| Formula | Space group | System | experiment | Theory | Remark | Result |
|---|---|---|---|---|---|---|
| XA-type CoFe2Si | - | (001) in-plane biaxial strain of +2% | - | GAM | - | mean atomic volume 11.1 Å3/atom |
| intermetallic VMnAl2 | P4/mmm | (001) in-plane biaxial strain of +3% | - | DFT-HSE06 | - | magnetic moment 0.93 μB/atom |
| C2H7N3O2 | P-1 | at 3 GPa | - | rVV10 | - | theoretical E_gap 3.31 eV |
| rubidium manganese fluoride Rb2MnF5 | P4/mmm | - | - | LDA+U | - | theoretical E_gap 1.68 eV |
| ZnCs2GeSe4 | P4/nbm | - | - | SevenNet-0 (machine-learned potential) | - | formation energy -0.83 eV/atom |
| La2Sb | I4/mmm | +3.6% biaxial strain in the (001) plane | - | DFT-PBEsol | - | density of electronic states g(E) within roughly 0.2 eV on either side of the Fermi level 1.449 states/eV per atom; strain energy per atom 23.23 meV/atom; average in-plane stress (tensile positive) 3.028 GPa |
| CdO | Fm-3m | +2.25% uniaxial strain along [001] | - | DFT-r2SCAN | - | lowest q = 0 optical phonon frequency ν_opt (minus sign if imaginary) 206.6 cm⁻¹ |
| BaAg2CuF8 | I-4 | at 5 GPa | - | MACE-MPA-0 (machine-learned potential) | - | mean atomic volume 13.9 Å3/atom |
| intermetallic Fe3Al2Ga | P-3m1 | - | - | PET-OMat-S (machine-learned potential) | - | lowest q = 0 optical phonon frequency ν_opt (minus sign if imaginary) 118.6 cm⁻¹ |
| L12 Pt3Y | - | - | - | DFT-r2SCAN | - | density of electronic states g(E) within roughly 0.2 eV on either side of the Fermi level 0.703 states/eV per atom; average electron speed at the Fermi level 4.198 10⁵ m/s |
| C16H10HgN4O2 | P-1 | - | - | r2SCAN0 | - | theoretical E_gap 3.72 eV |
| palladium lead germanide Pd5PbGe | P4/mmm | - | - | DFT-PBEsol | - | D_calc 11.87 g/cc; average distance from each atom to its closest neighbor 2.585 Å; unit-cell parameter a 4.016 Å; cell parameter along the c axis 7.047 Å; mean first-shell distance ⟨R⟩ for the Pd site 2.713 Å |
| cadmium zinc oxide Cd4ZnO5 | R3m | at 2 GPa | - | DFT-r2SCAN | - | unit-cell parameter a 3.477 Å; cell parameter along the c axis 43.70 Å; D_calc 6.479 g/cc; average distance from each atom to its closest neighbor 2.116 Å; minimum first-shell distance around Cd 2.173 Å; maximum distance from Cd to its first-shell neighbors 2.196 Å |
| indium aluminum nitride InAl5N6 | P3m1 | (0001) in-plane biaxial strain of -1% | - | HSE06@PBE | - | theoretical E_gap 2.53 eV |
| titanium zirconium oxide TiZrO4 | C2/m | lattice fixed to that of TiWO4 | unstrained TiZrO4 (alloy, Pbcn): band gap = 3.65 eV (diffuse reflectance at room temperature) | DFT-HSE06 | - | theoretical direct band gap 5.118 eV |
| InAl5As4Sb2 | P3m1 | - | - | PET-OMAD-S (machine-learned potential) | - | lowest q = 0 optical phonon frequency ν_opt (minus sign if imaginary) 30.04 cm⁻¹ |
| intermetallic HfCrIr6 | P4/mmm | - | - | DFT-PBEsol | - | D_calc 20.12 g/cc; average distance from each atom to its closest neighbor 2.670 Å; unit-cell parameter a 3.845 Å; cell parameter along the c axis 7.723 Å; average nearest-neighbor distance at the 12-coordinate Ir site 2.723 Å |
| intermetallic BaLiBi | P6_3/mmc | [0001]–[1-100] shear strain: +5.4% | - | DFT-HSE06 | doubtful | me* 0.34 m₀ |
| BiIn2Ni2Co2Sb | Pm | - | - | DFT-r2SCAN | - | density of electronic states g(E) within roughly 0.2 eV on either side of the Fermi level 0.585 states/eV per atom |
| tantalum niobium nitride TaNbN2 | Imm2 | (001) in-plane biaxial strain of -1% | - | PET-OMAD-S+D3(BJ) (machine-learned potential) | - | mean atomic volume 10.3 Å3/atom |
| calcium tin oxide Ca2SnO4 | Pbam | (001) in-plane biaxial strain of +1.5% | - | HSE06+BSE | - | real part of the complex refractive index at 589 nm with excitonic effects 2.025 |
| RbKH2I4 | I4 | - | - | DD-RSH-CAM | - | theoretical E_gap 5.90 eV |
| C7H5I2NO2 | P-1 | - | - | DFT (LDA) | doubtful | directionally averaged hole effective mass (harmonic mean) 2.132 m₀ |
| AlYB2O6 | R-3 | - | - | MACE-MPA-0+D3(BJ) (machine-learned potential) | - | lowest q = 0 optical phonon frequency ν_opt (minus sign if imaginary) 142.9 cm⁻¹ |
| CuGeO3 | P2_1/c | (001) in-plane biaxial strain of +3% | unstrained CuGeO3 (Pmma): volume = 11.98 Å³/atom (diffraction) | DFT-PBEsol | - | mean atomic volume 10.6 Å3/atom |
| intermetallic IrRh7 | Fm-3m | - | - | mBEEF | - | density of electronic states g(E) within roughly 0.2 eV on either side of the Fermi level 1.156 states/eV per atom |
| strontium copper manganese germanide SrCuMnGe2 | I-4m2 | +3% strain along [001], no Poisson relaxation | - | DFT-HSE06 | - | density of electronic states g(E) within roughly 0.2 eV on either side of the Fermi level 0.240 states/eV per atom; near-EF spin polarization 17.46 %; maximum atom-resolved spin moment 4.314 μB |
| Ag2BaSiSe2Te2 | Fmm2 | - | - | PET-OMAD-S (machine-learned potential) | - | lowest q = 0 optical phonon frequency ν_opt (minus sign if imaginary) -36.68 cm⁻¹ |
| intermetallic NiIrCu6 | P4/mmm | (001) in-plane biaxial strain of -1% | - | SOGGA | - | mean atomic volume 11.5 Å3/atom |
| intermetallic Fe5Pt4Ni | Pmmm | (001) in-plane biaxial strain of +1.2% | - | EAM (force field) | - | strain energy per atom 3.018 meV/atom; average in-plane stress (tensile positive) 3.217 GPa |
| intermetallic BaAgZn2 | R-3m | - | - | DFT-r2SCAN | - | unit-cell parameter a 4.529 Å; cell parameter along the c axis 17.33 Å; D_calc 6.083 g/cc; average distance from each atom to its closest neighbor 2.821 Å |
| Mg3TeSe2 | Immm | - | - | DFT-HSE06 | - | maximum distance from Se to its first-shell neighbors 2.824 Å |